Calculated properties

1. Al₅Cu₂ (P1̄), Si-on-Al substitution (Si_Al) (next to 8 Al and 4 Cu), sublattice concentration 1/25: PET-OMat-S (machine-learned potential) substitution energy 0.54 eV
2. R8 Ge: Tersoff (force field) volume 20.9 Å³ per atom [experiment: Ge (Fd-3m): volume 22.64 Å³/atom (298 K, diffraction)]
3. CuSr₂O₄, thin film exposing the (001) face, slab thickness of about 12 Å, indexed in the ordered cell, Sr atoms nearest the surface replaced with Ca: LDA net magnetic moment 0.00 μB per atom
4. CrCuGe₂O₆ (R3), Co-on-Cr substitution (Co_Cr), sublattice concentration 1/4: PBE lattice constant a 5.025 Å, lattice constant c 13.97 Å, mean distance from the doped site to its 6 nearest neighbours 2.117 Å, change in volume per atom 0.133 %
5. face-centered tetragonal In, (001) slab, 11.3 Å thick film: PBEsol work function 4.09 eV [experiment: In (I4/mmm): work function 4.12 eV]
6. C (R3̄m), biaxially strained by +0.5% in the (111) plane: PBEsol lattice constant a 2.528 Å, lattice constant c 6.157 Å
7. wurtzite GaP (P63mc), (10-10) surface, 9.9 Å film: PBE (remark: doubtful: it includes the strain energy of another functional's geometry) surface energy 0.63 J/m² [experiment: GaP (zinc-blende, F-43m): surface energy 1.9 J/m² ((110) face)]
8. Ti3Co3Ge2Si (P3), neutral Ge vacancy (next to 3 Co and 6 Ti), 27-atom cell, from the pure elements: PBE (remark: doubtful: it includes the strain energy of another functional's geometry) formation energy 2.53 eV
9. ZnGdSi (P6̄m2), (112̄0) slab, 4.1 Å thick film: PBEsol mean distance to the nearest neighbour 2.587 Å, distance between the film's outermost nuclei 2.520 Å, shortest distance between two atoms 2.421 Å
10. β-MnB, (001) slab, 8.2 Å thick film: revPBE work function 4.68 eV
11. B4Al4P6SbAs (Imm2): PET-OMAD-S+D3(BJ) (machine-learned potential) longitudinal speed of sound in a polycrystal 7.216 km/s, transverse speed of sound in a polycrystal 3.954 km/s, elastic Debye temperature 517.8 K
12. Pb₂Au₂Cu₂Zr₃ (Amm2): PBEsol formation energy -0.22 eV per atom
13. hexagonal LiO (P6₃/mmc): B3LYP calculated band gap 4.71 eV [experiment: optical gap 3.0 eV (powder, 295 K, UV/Vis diffuse reflectance)]
14. TiZrSi₄ (Amm2), (010) slab, 5.4 Å thick film: PBEsol surface energy 2.23 J/m²
15. tetragonal FeZr₂, (101) slab, 10.4 Å thick film: PBEsol work function 3.80 eV
16. Al₃Ga₂InN₆ (P3m1), Si-on-Al substitution (Si_Al) (site 2 of 3), sublattice concentration 1/9: LDA (remark: doubtful) net spin moment of the cell 0.086 μB, largest spin moment on one atom 0.015 μB
17. rutile GeO₂ (P4₂/mnm), (100) slab, 11.1 Å thick film: PBEsol ionization potential 8.38 eV
18. rhombohedral Sb (R-3m), (0001) surface, 14.7 Å film: PBE+D4 work function 4.29 eV [experiment: Sb (rhombohedral, R-3m): work function 4.55 eV]
19. In4Al2As5Sb (Cm), neutral In-on-Al antisite (next to 4 As), 36-atom cell, from the pure elements: PET-OMat-S+D3(BJ) (machine-learned potential) formation energy 0.42 eV
20. SiC (R-3m), (11-20) surface, 10.8 Å film: MEAM (force field) surface energy 3.39 J/m² [experiment: SiC (hexagonal, P63mc): mean surface energy 3 J/m²]
21. Ge₂Sn₃SiN₈ (C2): LDA formation energy -0.32 eV per atom
22. V5Si3 (P63/mcm), neutral C interstitial, 32-atom cell: PBE density of states within about 0.4 eV of the Fermi level 0.810 states/eV per atom
23. Fe (Fm-3m), (001) surface, 15.3 Å film: PBEsol (remark: doubtful) density of states within about 0.2 eV of the Fermi level 1.892 states/eV per atom
24. SnGe₂Si₂ (R3m), Ga-on-Ge substitution (Ga_Ge) (next to 4 Ge), with 8.33% gallium: PBE+D3(BJ) density of states within about 0.4 eV of the Fermi level 0.098 states/eV per atom
25. Si₂N₂O (Cmc2₁), Ge-on-N substitution (Ge_N), sublattice concentration 1/16: PBE substitution energy 6.62 eV
26. ε-Sn₂Au: PBEsol lattice constant a 6.925 Å, lattice constant b 7.030 Å, lattice constant c 11.83 Å [experiment: a = 6.909, b = 7.037, c = 11.789 Å (diffraction, on the paper's own axes)]
27. Zr₂HfN₃ (P3̄m1), (101̄0) slab, 11.1 Å thick film: PBEsol mean distance to the nearest neighbour 2.164 Å, distance between the film's outermost nuclei 9.806 Å, shortest distance between two atoms 2.019 Å
28. hexagonal InN, neutral N vacancy (V_N), in the indium-rich limit, using a cell of 36 atoms: PBE formation energy 1.46 eV
29. Si₃H, Sb-on-Si substitution (Sb_Si) (site 2 of 3) in a sheet, sublattice concentration 1/24: PBE (remark: doubtful: it includes the strain energy of another functional's geometry) substitution energy 1.23 eV
30. WN (P63/mmc): PET-OMat-S (machine-learned potential) volume 10.2 Å³ per atom [experiment: WN (P-6m2): volume 10.23 Å³/atom (diffraction)]
31. BiSbSe₂Te (R3̄m): PBEsol+D3 (remark: doubtful: it includes the strain energy of another functional's geometry) formation energy -0.27 eV per atom
32. GeSiO4 (I41md), (110) surface, 8.6 Å film: r2SCAN+rVV10 surface energy 1.47 J/m²